Computed values

DFT (LDA) predicts that WSe3 in Cmcm has a theoretical band gap of 0.00 eV.

WC gives brownmillerite Ba2In2O5 (uniaxially strained by +2% along [100], zero transverse strain) a theoretical band gap of 0.94 eV. Experiment gives Ba2In2O5 (Ima2) an optical gap of 2.94 eV (at an unstated temperature, by diffuse reflectance spectroscopy, on a polycrystal).